DFT results

According to DFT-HSE06, ordered Mg₀.₅Cd₀.₅S₀.₇₅Te₀.₂₅ (space group R3m) has a calculated E_gap of 1.4 eV.
According to DFT-PBEsol, Ca2La4Sn2CN (space group I4/mmm) has a calculated E_gap of 0.0 eV.
According to SG4, MgTiAgIn (space group P4mm) has a calculated E_gap of 0.0 eV.
At the DFT-HSE06 level, TiW₄ (space group R3̄m) (using the TiTa₄ cell parameters) shows a calculated E_gap of 0.0 eV.
According to DFT-HSE06, NaHg2GaTe4 (space group I-42m) has a calculated E_gap of 0.8 eV.
According to DFT-HSE06, GaB₂P₂Sb (space group P3m1) has a calculated E_gap of 0.9 eV.
According to r2SCAN+D3(BJ), InSBr (space group Pmn2₁) has a calculated E_gap of 2.0 eV.
At the HISS+SOC level, Ta₂O₅ (space group C2/m) (remark: doubtful: a label or description may not fit the structure that was computed) shows a calculated E_gap of 5.5 eV. Experimentally, Ta2O5 (phase not stated) has a band gap of 4.0 eV (approximate).
At the r2SCAN+D3(BJ) level, WCl6 (space group R-3) (at 4 GPa) shows a calculated E_gap of 1.6 eV.
According to DFT-HSE06, RbKCaSnO₄ (space group P2/m) has a calculated E_gap of 3.8 eV.
According to DFT-HSE06, ordered Ga₀.₇₅Al₀.₂₅P (space group I4̄2m) has a calculated E_gap of 2.3 eV.
At the DFT-HSE06 level, C54 TiSi₂ ([100] axis strained uniaxially by -2.4%) shows a calculated E_gap of 0.0 eV. Experiment gives unstrained TiSi2 (face-centred orthorhombic, Fddd) a band gap of 0 eV (a metal, no gap).
According to DFT-HSE06, Ta2GeSi3 (space group P4/nmm) (on the lattice of W2GeSi3) has a calculated E_gap of 0.0 eV. In experiments on unstrained TaGe0.5Si1.5 (alloy), the band gap is 0 eV (metallic, no gap).
At the DFT-HSE06 level, Cd₆SSeTe₄ (space group P3m1) shows a calculated E_gap of 1.1 eV.
At the DFT-HSE06 level, MoAl₃ (space group Fmmm) shows a calculated E_gap of 0.0 eV. Measurements on MoAl3 (phase not stated) find a band gap of 0 eV (metallic, no gap).
According to PBEsol+SOC, Sr₂Co₂GaGe (space group P4mm) (using the Sr₂Ir₂GaGe cell parameters) has a calculated E_gap of 0.0 eV.
According to DFT-r2SCAN, ScHf₃N₄ (space group Cmmm) has a calculated E_gap of 0.0 eV.
According to rev-vdW-DF2, CsIn₄Br₅ (space group I4/m) has a calculated E_gap of 2.0 eV.
At the DFT (LDA) level, Cd₃NCl₂I (space group Pm) shows a calculated E_gap of 0.8 eV.
According to DFT-PBEsol, V₅Mo₃ (space group P4/mmm) has a calculated E_gap of 0.0 eV.
At the DFT-PBEsol level, CaAl₂C₂ (space group P3̄m1) shows a calculated E_gap of 0.8 eV.
According to DFT-r2SCAN, BeCd₂STe₂ (space group P6₃mc) (using the BeZn₂STe₂ cell parameters) has a calculated E_gap of 1.0 eV.
At the DFT (LDA) level, Y₅In (space group P4/mmm) shows a calculated E_gap of 0.0 eV.
According to GAM, AlGaPN (space group I4̄m2) has a calculated E_gap of 0.0 eV.
According to DFT-HSE06, MoP (space group P6₃/mmc) has a calculated E_gap of 0.0 eV. In the lab, MoP (P-6m2) shows a band gap of 0 eV (a metal, no gap).
According to DFT-HSE06, LaGeN2F (space group Cmcm) (-0.8% uniaxial strain along [100]) has a calculated E_gap of 2.6 eV.
According to DFT-HSE06, Mg2CoZn2Cu (space group C2/m) has a calculated E_gap of 0.0 eV.
According to DD-r2SCANH, zircon-type TiSiO₄ has a calculated E_gap of 4.7 eV.
According to DFT-HSE06, ordered Sn₀.₂₅Ge₀.₁₂₅Si₀.₆₂₅ (space group P3m1) (remark: doubtful) has a calculated E_gap of 0.2 eV.
At the r2SCAN+D4 level, Na₂TlInF₆ (space group R3) (shear strain of +4.5% between the [0001] and [112̄0] directions) shows a calculated E_gap of 4.4 eV.
At the DFT-HSE06 level, LiNbO3-type ZnTiO3 (space group R3c) shows a calculated E_gap of 4.6 eV. In experiments on ZnTiO3 (R-3), the band gap is 3.1 eV.
According to DD-r2SCANH, ordered Mg₀.₇₅Zn₀.₂₅O (space group Pm) has a calculated E_gap of 5.9 eV.